H4SnN2F2 (C2/m, No. 12) was studied in GW (G₀W₀@PBE), where its calculated lowest direct band-gap energy E_dir equals 5.628 eV.
Ga4I7 (gallium iodide) (R-3m, No. 166) was studied in DFT (PBEsol), where its calculated lowest direct band-gap energy E_dir equals 0.759 eV.
Y2O3 (yttrium oxide) (P-3m1, No. 164) (in the La2O3 lattice) was studied in GW (G₀W₀@PBE), where its calculated lowest direct band-gap energy E_dir equals 4.448 eV. When unstrained Y2O3 (Ia-3) is measured, the band gap is 5.5 eV.
CaAl2SnO6 (calcium aluminum tin oxide) (R-3, No. 148) (under 3 GPa) was studied in PBE0@PBE, where its calculated lowest direct band-gap energy E_dir equals 6.835 eV.
Within HSE06@PBE, GeH2 (germylene) (P4_32_12, No. 96) is found to have a calculated lowest direct band-gap energy E_dir of 1.999 eV.
SnSeS (Imma, No. 74) was studied in DFT (PBE), where its calculated lowest direct band-gap energy E_dir equals 0.402 eV.
GaAl2F9 (gallium aluminum fluoride) (P4/mmm, No. 123) was studied in HSE06@PBE, where its calculated lowest direct band-gap energy E_dir equals 8.741 eV.
CaBaHfZrO6 (Pm, No. 6) was studied in r2SCAN meta-GGA, where its calculated lowest direct band-gap energy E_dir equals 4.253 eV.
orthorhombic indium monosulfide (Pnnm, No. 58) (biaxially strained by -1.5% in the (001) plane) was studied in r2SCAN meta-GGA, where its calculated lowest direct band-gap energy E_dir equals 1.786 eV. Experimentally, unstrained InS (orthorhombic, Pnnm) has a smallest direct gap of 2.58 eV (single crystal, 10 K, optical absorption).
ordered Zr0.75Hf0.25O2 (P-4m2, No. 115) ((001)-plane biaxial strain: +2.25%, cell clamped out of plane) was studied in HSE06@PBE, where its calculated lowest direct band-gap energy E_dir equals 5.897 eV.
Na2SrV4O12 (sodium strontium vanadium oxide) (P4/nbm, No. 125) (ε_[110] = +3%, uniaxial) was studied in HSE06 hybrid DFT, where its calculated lowest direct band-gap energy E_dir equals 4.499 eV.
GaP (gallium phosphide) was studied in HSE06@PBE, where its calculated lowest direct band-gap energy E_dir equals 2.772 eV. When GaP (F-43m) is measured, the smallest direct gap is 2.78 eV (zincblende, 300 K).
InB5N6 (Cm, No. 8) was studied in HSE06@PBE, where its calculated lowest direct band-gap energy E_dir equals 1.963 eV.
MgSn5O6 (magnesium tin oxide) (P4mm, No. 99) (in the CdSn5O6 lattice) was studied in HSE03, where its calculated lowest direct band-gap energy E_dir equals 1.997 eV.
InGaPAs (Cm, No. 8) (ε_[010] = -0.75%, uniaxial) was studied in PBE0@PBE, where its calculated lowest direct band-gap energy E_dir equals 1.763 eV.
ordered WSe1.5Te0.5 (Pmn2_1, No. 31) was studied in HSE06 hybrid DFT, where its calculated lowest direct band-gap energy E_dir equals 1.297 eV.
Within HSE06 hybrid DFT, MgHgSeTe (Pmm2, No. 25) is found to have a calculated lowest direct band-gap energy E_dir of 1.100 eV.
Hf2ZrO6 (hafnium zirconium oxide) (P-3m1, No. 164) was studied in HSE06@PBE, where its calculated lowest direct band-gap energy E_dir equals 5.613 eV.
Al5InWO12 (aluminum indium tungsten oxide) (P1, No. 1) (biaxially strained by +0.5% in the (001) plane) was studied in HSE06@PBE, where its calculated lowest direct band-gap energy E_dir equals 4.868 eV.
Within DFT (PBEsol), HfSiO4 (I41/amd) is found to have a calculated lowest direct band-gap energy E_dir of 5.761 eV.
Within HSE06 hybrid DFT, In2AlP3 (indium aluminum phosphide) (P3m1, No. 156) is found to have a calculated lowest direct band-gap energy E_dir of 1.905 eV.
LuAlTiO5 (lutetium aluminum titanium oxide) (Amm2, No. 38) (under 6 GPa) was studied in TPSS, where its calculated lowest direct band-gap energy E_dir equals 2.852 eV.
ordered Cd0.5Zn0.5O (P3m1, No. 156) (biaxially strained by +1.5% in the (0001) plane) was studied in DFT (PBE) (remark: doubtful: the gap is so narrow that the bands may be crossed or inverted), where its calculated lowest direct band-gap energy E_dir equals 0.063 eV.
Within HSE06@PBE, chalcopyrite MgSiN2 (I-42d) (at 7.5 GPa) is found to have a calculated lowest direct band-gap energy E_dir of 4.979 eV. Experiment gives MgSiN2 (Pna21) a smallest direct gap of 6.35 eV (film, optical transmittance).
Within HSE06@PBE, LiPO2 (P3m1, No. 156) is found to have a calculated lowest direct band-gap energy E_dir of 3.038 eV.
SrTiO3 (strontium titanate) (Amm2, No. 38) was studied in B3LYP, where its calculated lowest direct band-gap energy E_dir equals 4.356 eV. Measurements on SrTiO3 (cubic perovskite) find a smallest direct gap of 3.75 eV (Γ-Γ).
ordered GeS0.5Se0.5 (Pmn2_1, No. 31) was studied in HSE06@PBE, where its calculated lowest direct band-gap energy E_dir equals 1.679 eV. As measured, GeS0.5Se0.5 (alloy, Pnma) has a smallest direct gap of 1.38 eV (polarised absorption and photoreflectance).
Sn3S2Se4 (C2/m, No. 12) (C2/m ordering, 33% unlike pairs) was studied in DFT-LDA, where its calculated lowest direct band-gap energy E_dir equals 0.715 eV.
Within DFT (PBE), Ag6AsPS6 (R3) is found to have a calculated lowest direct band-gap energy E_dir of 1.611 eV.
Within GLLB-SC, GeSiC2 (P3m1) is found to have a calculated lowest direct band-gap energy E_dir of 4.243 eV.
Within r2SCAN meta-GGA, KScSn2O6 (potassium scandium tin oxide) (P4/mmm, No. 123) is found to have a calculated lowest direct band-gap energy E_dir of 2.834 eV.
An isolated sheet of ordered WSe0.5Te1.5 (uniaxial strain εyy = +3%, y in-plane and ⊥ shortest lattice vector) was studied in DFT (PBEsol), where its calculated lowest direct band-gap energy E_dir equals 1.025 eV.